DFT results

formula & space group & case & observed & functional & remark & average volume per atom [Å^3/atom] \\
\hline
Al$_7$P$_4$Sb$_3$ & #146 & (11-20) plane strained biaxially by -2% & - & DFT (r2SCAN) & - & 23.3 \\
Ge$_2$HfSiO$_8$ & #47 & - & - & DFT-PBEsol & - & 9.9 \\
CsRbNbCl$_4$Br$_2$ & #119 & - & - & DFT-PBEsol & - & 29.9 \\
C$_{26}$H$_{16}$O$_2$ & #14 & (010) plane strained biaxially by +2% & unstrained C26H16O2 (P21/c): volume 10.26 Å³/atom (296 K, diffraction) & HSE06+D3(BJ) & doubtful: the cell isn't fully relaxed & 10.0 \\
thiourea phase I (CH$_4$N$_2$S) & - & - & - & r²SCAN+D3(BJ)-ATM+SOC & - & 10.7 \\
AuCu3-type LaPd$_3$ & - & - & volume 18.89 Å³/atom (diffraction) & hybrid DFT (HSE06) & - & 18.5 \\
NbWMn4 & P-3m1 & +3% biaxial strain in the (0001) plane & - & r²SCAN+SOC & - & 12.9 \\
NSe & #14 & - & - & r²SCAN+D3(BJ) & - & 18.2 \\
ordered RhIn$_{0.2}$Al$_{0.8}$ & #123 & - & - & DFT-PBEsol & - & 13.8 \\
L12 YPt$_3$ & #221 & - & volume 16.93 Å³/atom (diffraction) & DFT-PBEsol & - & 16.8 \\
C$_{14}$H$_{12}$Br$_4$ & #2 & pressure: 0.5 GPa & C14H12Br4 (P-1) at ambient pressure: volume 12.28 Å³/atom (100 K, diffraction) & SevenNet-0+D3(BJ) (machine-learned potential) & - & 11.6 \\
lead indium oxide Pb$_3$In$_4$O$_9$ & #155 & - & - & DFT (r2SCAN) & - & 14.8 \\
Ca$_6$SO$_2$F$_6$ & #162 & - & - & rVV10 & - & 15.1 \\
Hf4Pt3Au & Pm & - & - & BEEF-vdW & - & 19.3 \\
SnO2 & Pbca & - & SnO2 (P42/mnm): volume 11.92 Å³/atom (diffraction) & SG4 & - & 12.8 \\
AlNi$_2$Cu$_5$ intermetallic & #12 & - & - & DFT-PBEsol & - & 11.3 \\
NiCu$_2$Sn$_4$ intermetallic & #166 & (0001) plane strained biaxially by -4.5% & - & MACE-MPA-0 (machine-learned potential) & - & 19.6 \\
Pr$_2$Zr$_2$O$_5$S$_2$ & #139 & (001) plane strained biaxially by -1.5% & - & DFT-PBEsol & - & 16.8 \\
Al3B4N6As & R3m & - & - & DFT (r2SCAN) & - & 9.0 \\
NbCo$_4$Pt intermetallic & #216 & (001) plane strained biaxially by -1.5% & - & DFT (LDA) & - & 11.5 \\
Al$_5$P$_2$AsSb$_2$ & #8 & - & - & hybrid DFT (HSE06) & - & 24.1 \\
BaHTeI & #186 & - & - & DFT-PBEsol & - & 35.6 \\
Ti$_2$Co$_3$Al intermetallic & #123 & (001) plane strained biaxially by -1.5% & - & MACE-MPA-0 (machine-learned potential) & - & 12.6 \\
Pb2Cd3SeTe4 & I4mm & at 1.5 GPa & - & MACE-MPA-0 (machine-learned potential) & - & 29.8 \\
Fe5Pb & P-3m1 & - & - & DFT (r2SCAN) & - & 13.9 \\
LuHI$_2$ & #194 & under uniaxial strain of +0.8% in the [11-20] direction & - & HSE06+D3 & doubtful: the cell may not be fully relaxed & 26.3 \\
Y$_2$SbTe & #227 & - & - & DFT-PBEsol & - & 28.5 \\
wurtzite InAs & #186 & - & InAs (F-43m): volume 27.79 Å³/atom (diffraction) & hybrid DFT (HSE06) & - & 28.4 \\
vacancy-ordered double perovskite Rb$_2$SeBr$_6$ & #225 & - & - & PET-MAD-S 1.6 (machine-learned potential) & - & 33.5 \\
TlSbSe$_2$ & #166 & - & TlSbSe2 (Cmmm): volume 28.21 Å³/atom (diffraction) & DFT-PBEsol & - & 27.5 \\
In$_2$Al$_4$As$_5$Sb & #156 & pressure: 4 GPa & - & PET-OMat-S (machine-learned potential) & - & 25.0 \\
magnesium indium tin nitride MgIn$_2$SnN$_4$ & #121 & - & - & PET-OMat-S (machine-learned potential) & - & 15.2 \\